WCoCuAl in P4mm, +1% uniaxial strain along [100] by EAM (force field) → V/N 14 A^3/atom
rocksalt strontia in Fm3̄m by r²SCAN → V/N 17 A^3/atom [experiment: volume 17.18 Å³/atom (diffraction)]
orthorhombic AsBaIPb in Pmm2 by PET-OMAD-S (machine-learned potential) → V/N 48 A^3/atom
orthorhombic hafnium vanadium oxide (HfVO₄) in Cmmm by PET-OMat-S (machine-learned potential) → V/N 12 A^3/atom
monoclinic intermetallic CuZr in Cm, +2% biaxial strain in the (100) plane by GGA-PBE → V/N 18 A^3/atom
rhombohedral ordered Ti₀.₈Zr₀.₂N in R3̄m by GGA-PBEsol → V/N 10 A^3/atom
B11 CuTi by EAM (force field) → V/N 15 A^3/atom [experiment: volume 14.22 Å³/atom (diffraction)]
tetragonal copper(II) oxide in P4₂/mmc, +1% uniaxial strain along [110] by r²SCAN → V/N 11 A^3/atom [experiment: unstrained CuO (C2/c): volume 10.13 Å³/atom (diffraction)]
tetragonal potassium magnesium antimonide (KMgSb) in P4/nmm, -3% biaxial strain in the (110) plane by r2SCAN+D4 → V/N 30 A^3/atom [experiment: unstrained KMgSb (P4/nmm): volume 31.65 Å³/atom (diffraction)]
rhombohedral ordered CdS₀.₅Se₀.₅ in R3m by CHGNet 0.3.0+D3(BJ) (machine-learned potential) → V/N 27 A^3/atom
NiAs-type molybdenum mononitride by PET-MAD-S 1.6 (machine-learned potential) → V/N 10 A^3/atom [experiment: MoN (P63mc): volume 10.01 Å³/atom (diffraction)]
trigonal C₆Ta₂Ti₂VZr in P3m1, -2% biaxial strain in the (0001) plane by PET-OMAD-S (machine-learned potential) → V/N 10 A^3/atom
cubic tantalum germanide (TaGe) in F4̄3m by SevenNet-0 (machine-learned potential) → V/N 24 A^3/atom
orthorhombic scandium indium nitride (Sc₂InN₃) in Immm, +2.4% biaxial strain in the (001) plane by RPBE → V/N 13 A^3/atom
orthorhombic molybdenum cobalt boride (MoCoB) in Pnma, +1% biaxial strain in the (010) plane by LAK → V/N 10 A^3/atom [experiment: unstrained MoCoB (Pnma): volume 10.39 Å³/atom (diffraction)]
zincblende tin carbide by GGA-PBEsol → V/N 16 A^3/atom
tetragonal lanthanum niobium selenide (LaNbSe₄) in P4̄m2, at 4.5 GPa by GGA-PBEsol → V/N 24 A^3/atom
cubic thorium carbide (ThC₁₂) in Fm3̄m by r²SCAN → V/N 7 A^3/atom
orthorhombic HfSe₈Si₂Zr in Pmm2, at 7.5 GPa by GGA-PBEsol → V/N 20 A^3/atom
trigonal indium aluminum nitride (In₂AlN₃) in P3̄m1, +2.4% uniaxial strain along [11-20] by GGA-PBEsol → V/N 11 A^3/atom
Zn2SnSiO6 in P21/c by SevenNet-0 (machine-learned potential) → V/N 10 A^3/atom
orthorhombic AlKSTe in Pmm2 by r²SCAN → V/N 32 A^3/atom
rhombohedral LaOF in R-3m by GGA-PBE → V/N 16 A^3/atom [experiment: volume 15.96 Å³/atom (diffraction)]
TiTeO4 in Cmmm by GGA-PBE → V/N 13 A^3/atom